compound & symmetry & system & theory & remark & result & experimental value \\
\hline
TiNbCl$_{6}$ & Fm-3m & under 1 GPa pressure & AM05 & - & average DOS within approximately ±0.2 eV of the Fermi level 0.614 states/eV per atom & - \\
Mn3Co3Sn2 & P4mm & +1.5% uniaxial strain along [100] & PBEsol & not the ground state & atomic volume 13.2 Å³ per atom & - \\
BaPbHf2O6 & P4/mmm & +0.8% biaxial strain in the (001) plane & PBEsol & - & out-of-plane strain normal to (001) -0.396 % & - \\
Ag$_{2}$CuSn & Pmm2 & ε_[010] = +2%, uniaxial & PBEsol & - & atomic volume 16.9 Å³ per atom & - \\
ScAlBN$_{3}$ & Cmcm & - & rev-vdW-DF2 & - & density 3.490 g cm⁻³; mean NN distance 1.716 angstrom; unit cell dimension a 2.993 angstrom; length of lattice vector b 16.97 angstrom; c-axis lattice parameter 4.676 angstrom; mean bond length between the Sc site and its 3 nearest neighbours 2.024 angstrom & - \\
B2 MgAg & Pm-3m & - & PBE+D3 & - & average DOS within approximately ±0.2 eV of the Fermi level 0.280 states/eV per atom; average band velocity magnitude at E$_{F}$ 13.55 10⁵ m/s & - \\
ordered Zr$_{0.5}$Ti$_{0.5}$N & P4/mmm & ε_[001] = -1.5%, uniaxial & PBEsol & - & unit cell dimension a 3.123 angstrom; c-axis lattice parameter 4.329 angstrom; density 6.573 g cm⁻³; mean NN distance 2.165 angstrom; shortest Ti–X distance (X in the first shell) 2.165 angstrom; distance from titanium to the furthest atom in its first coordination sphere 2.208 angstrom & - \\
Si$_{3}$CSn$_{2}$ & P3m1 & +4.5% biaxial strain parallel to (0001) & SCAN & doubtful: the average over energy may be far from the value at the Fermi level itself, and can even change the other way & average DOS within approximately ±0.2 eV of the Fermi level 0.080 states/eV per atom & - \\
Ti$_{2}$MoPtSi$_{4}$ & Pm & under 16 GPa pressure & PBEsol & - & calculated energy band gap 0.00 eV & - \\
Hg$_{3}$Zn$_{3}$SeTe$_{5}$ & P3m1 & - & Stillinger-Weber (force field) & - & frequency of the lowest Γ-point optical mode (negative values denote imaginary frequencies) 21.34 cm⁻¹ & - \\
rhombohedral BiFeO$_{3}$ & R3c & +2.4% biaxial strain parallel to (0001) & mBJ & doubtful & hole effective mass (harmonic mean over directions) 1.697 m₀ & - \\
NbS2 & - & sheet & PBEsol & - & WF 6.12 eV & - \\
Ba$_{2}$InBi & Amm2 & shear strain of +1.2% between the [100] and [001] directions & PBE & - & mean NN distance 3.428 angstrom; shortest Bi–X distance (X in the first shell) 3.171 angstrom; distance from bismuth to the furthest atom in its first coordination sphere 3.179 angstrom & - \\
beta-Cu$_{2}$HgI$_{4}$ & I-42m & -2.4% biaxial strain parallel to (100) & PBEsol & - & atomic volume 31.1 Å³ per atom & unstrained Cu2HgI4 (I-42m): volume 32.45 Å³/atom (diffraction) \\
K$_{2}$LaScTe$_{4}$ & C2/m & - & PBE & - & hole effective mass (harmonic mean over directions) 0.352 m₀; shear modulus (VRH average) 16.54 GPa; isotropic Young's modulus in the Voigt–Reuss–Hill (VRH) scheme 41.14 GPa; isotropic Poisson ratio (VRH) 0.243; speed of sound (longitudinal, polycrystalline) 3.334 km s⁻¹ & - \\
LiCrOF3 & P21 & - & PBE+U & - & ΔH$_{f}$ -2.70 eV per atom & - \\
InB$_{2}$N$_{2}$Sb & Cm & under 3 GPa pressure & PBEsol & - & distance from antimony to the furthest atom in its first coordination sphere 2.274 angstrom; relative change in volume ΔV/V$_{0}$ -9.322 % & - \\
VNbO$_{4}$ & P2$_{1}$/c & ferromagnetic (001) planes stacked antiferromagnetically & PBEsol & doubtful: it includes the strain energy of another functional's geometry & total energy referenced to the ferromagnetically initialised calculation 132.1 meV per V atom & - \\
Li2BiNbO6 & Fm-3m & - & r2SCAN & doubtful & hole effective mass (harmonic mean over directions) 1.550 m₀ & - \\
ScBi2FeO6 & R3 & -1.5% uniaxial strain along [0001] & PBEsol & not the ground state & magnetic moment 0.50 μ_B/atom & - \\
PtSe$_{2}$ & - & two-dimensional crystal, biaxial strain ε$_{∥}$ = -2% & r2SCAN & - & calculated smallest direct gap 1.717 eV & - \\
TiMoS$_{2}$Se$_{2}$ & P3m1 & ε_[11-20] = +1%, uniaxial & PBE+D3(BJ) & doubtful: the average over energy may be far from the value at the Fermi level itself, and can even change the other way & average DOS within approximately ±0.4 eV of the Fermi level 0.288 states/eV per atom & - \\
B1 InP & - & - & r2SCAN & - & atomic volume 20.7 Å³ per atom & InP (F-43m): volume 25.41 Å³/atom (diffraction) \\
Co2Ir2NiCu3 & P1 & +1.6% biaxial strain in the (001) plane, other dimensions held & PBE & - & average DOS within approximately ±0.4 eV of the Fermi level 1.140 states/eV per atom; spin polarisation in the vicinity of the Fermi level -38.18 %; highest spin magnetic moment among all atomic sites 1.864 μ_B; strain energy 9.191 meV atom⁻¹; average of the two in-plane principal stresses (tension taken as positive) 7.085 GPa & - \\
LiMnO$_{2}$ & P2/c & under 4 GPa pressure & PBE+U & - & magnetic moment 0.00 μ_B/atom & - \\
SnSi2CGe2 & I-4m2 & - & RPBE & - & atomic volume 20.4 Å³ per atom & - \\
Zr$_{2}$HfCN$_{2}$ & P3m1 & - & PET-OMAD-S (machine-learned potential) & without LO-TO splitting & top zone-centre optical mode 600 cm⁻¹ & - \\
Fe3Co2Pt & P-3m1 & - & PBEsol & - & atomic volume 11.9 Å³ per atom & - \\
TiNbN$_{2}$ & Fd-3m & - & MACE-MPA-0 (machine-learned potential) & - & atomic volume 10.2 Å³ per atom & - \\
tetragonal SrWO$_{4}$ & - & under 2 GPa pressure & HSE06 & - & calculated smallest direct gap 5.852 eV & - \\
AuNbCSn & P3m1 & at 0.5 GPa & r2SCAN+rVV10 & - & calculated energy band gap 0.00 eV & - \\
MgZn$_{2}$O$_{3}$ & Cm & +0.75% biaxial strain parallel to (001) & LDA & - & strain energy 0.554 meV atom⁻¹; average of the two in-plane principal stresses (tension taken as positive) 1.383 GPa & - \\